- trigonal InSnBi [P3m1, No. 156]: HSE06 electronic density of states near the Fermi level (within about 0.4 eV) 0.385 states/eV per atom
- Fe3Si [Fm-3m]: PBEsol electronic density of states near the Fermi level (within about 0.4 eV) 0.922 states/eV per atom, spin polarisation near the Fermi level 19.31 %, maximum site-projected spin moment 2.484 μ_B [lab value: ordered moment 1.2 μB (for Fe)]
- monoclinic europium(II) thiosilicate (Eu2SiS4) [P21/m, No. 11], Lu on the Eu site (Lu_Eu) (site 2 of 2), 25% Lu doping: r2SCAN (remark: doubtful) total magnetization of the cell 20.62 μ_B, maximum site-projected spin moment 6.884 μ_B
- orthorhombic ordered ZnCl1.5Br0.5 [Pmm2, No. 25], S on the Cl site (S_Cl) (site 3 of 3), 1/12 substitution: optB88-vdW total magnetization of the cell 1.001 μ_B, maximum site-projected spin moment 0.503 μ_B
- cubic Ti3Zn2O [P4132, No. 213], Al on the Zn site (Al_Zn), 1/8 substitution: HSE06 electronic density of states near the Fermi level (within about 0.4 eV) 0.600 states/eV per atom
- trigonal Ge2Bi2Se5 [P-3m1, No. 164], two-dimensional crystal, 1 monolayer: rev-vdW-DF2 calculated E_gap 0.69 eV
- orthorhombic Ru6Al5P [Immm, No. 71], (001)-oriented surface, 18.8 Å thick layer: SevenNet-l3i5 (machine-learned potential) surface energy σ 2.34 J m⁻²
- tetragonal V2Pd [P4/nmm, No. 129], (100)-oriented surface, 7.4 Å thick layer: r2SCAN+D3(BJ) (remark: doubtful) electronic density of states near the Fermi level (within about 0.2 eV) 0.788 states/eV per atom, spin polarisation near the Fermi level 28.22 %, maximum site-projected spin moment 1.981 μ_B
- tetragonal SrZrPt2 [P4/mmm, No. 123], (110)-oriented surface, 9.6 Å thick layer: PBEsol calculated E_gap 0.00 eV
- hexagonal Ag3Cu [P63/mmc, No. 194]: LDA (VWN) calculated E_gap 0.00 eV
- Mg2Zn2S3Se [R3m], Cu substituting for Zn (next to 4 S), 1 in 8: HSE06 (remark: doubtful: it includes the strain energy of another functional's geometry) ΔE_sub 2.01 eV
- tetragonal gadolinium orthoniobate (GdNbO4) [I41/a, No. 88], (101)-oriented surface, 4.7 Å thick layer: PBEsol surface energy σ 1.05 J m⁻²
- rhombohedral Ru2CoCu4Al [R3m, No. 160], Sn on the Al site (Sn_Al), 1/4 substitution: PET-OMat-S (machine-learned potential) ΔE_sub 1.07 eV
- tetragonal Ta4FeRh [P4/mcc, No. 124], (101)-oriented surface, 3.9 Å thick layer: HSE06 (remark: doubtful: it includes the strain energy of another functional's geometry) surface energy σ 2.77 J m⁻²
- Na2BaSiSe4 [I-42m], neutral Se-on-Na antisite, 32-atom cell: r2SCAN+D4 total magnetization of the cell 1 μ_B, maximum site-projected spin moment 0.517 μ_B
- tetragonal CaZrFe4Si4 [P4/mmm, No. 123], Ge on the Si site (Ge_Si) (5-fold site), 1/16 substitution: HSE06 electronic density of states near the Fermi level (within about 0.4 eV) 0.276 states/eV per atom, spin polarisation near the Fermi level -27.97 %, maximum site-projected spin moment 1.494 μ_B
- IrRh5Pt4 [P4/mmm]: PBEsol incompressibility 303 GPa
- orthorhombic Zn2IrPd5 [Cmmm, No. 65]: BEEF-vdW electronic density of states near the Fermi level (within about 0.4 eV) 0.892 states/eV per atom
- Ga4AlPSb4 [Imm2], (100) surface, 4.2 Å film: PBEsol calculated lowest direct bandgap 0.505 eV
- monoclinic Ti6CN2O3 [C2/m, No. 12], (100)-oriented surface, 12.8 Å thick layer: PBEsol electronic density of states near the Fermi level (within about 0.2 eV) 0.453 states/eV per atom
- monoclinic Sn2Si6C7Ge [Cm, No. 8], As on the C site (As_C) (site 2 of 7), 1/14 substitution: r2SCAN+SOC (remark: doubtful: it includes the strain energy of another functional's geometry) ΔE_sub 3.09 eV
- tetragonal CuNi5Te8 [I-4m2, No. 119]: GAM electronic density of states near the Fermi level (within about 0.4 eV) 0.673 states/eV per atom
- Cu3Zn [Pm-3m], (111) surface, 4.2 Å film: PBEsol (remark: doubtful) electron work function 4.64 eV
- Sc8BiSbSe6 [Cmmm]: PET-OMat-S (machine-learned potential) cell volume per atom 22.2 Å3/atom
- SrLaPt2P2 [P-3m1], (11-20) surface, 8.3 Å film: PBEsol surface energy σ 1.30 J m⁻²
- monoclinic In2GaBSb4 [Pm, No. 6]: PET-OMAD-S (machine-learned potential) cell volume per atom 28.3 Å3/atom
- monoclinic AgGa2Al5 [C2/m, No. 12], neutral Ga vacancy (V_Ga), cell size N_atoms = 32: HSE06 electronic density of states near the Fermi level (within about 0.4 eV) 0.316 states/eV per atom
- tetragonal Mg5Y [P4/mmm, No. 123], (101)-oriented surface, 13.3 Å thick layer: HISS electronic density of states near the Fermi level (within about 0.2 eV) 0.551 states/eV per atom
- rhombohedral CoNi [R-3m, No. 166], Cu on the Co site (Cu_Co), 25% Cu doping: r2SCAN a-axis length 2.465 Å, lattice parameter c 24.41 Å, average bond length at the dopant site (12 nearest neighbors) 2.496 Å, relative variation of the volume per atom 0.919 %
- In2Si2O7 [C2/m], B substituting for Si, 1 in 8: r2SCAN+rVV10 ΔE_sub 4.31 eV
- cubic NiAlP [F-43m, No. 216], (110)-oriented surface, 7.7 Å thick layer: HSE06 (remark: doubtful: it includes the strain energy of another functional's geometry) surface energy σ 1.18 J m⁻²
- tetragonal Mg3NbIr4 [P4/mmm, No. 123], Sn on the Mg site (Sn_Mg) (site 3 of 3), 1/12 substitution: HSE06 ΔE_sub -0.28 eV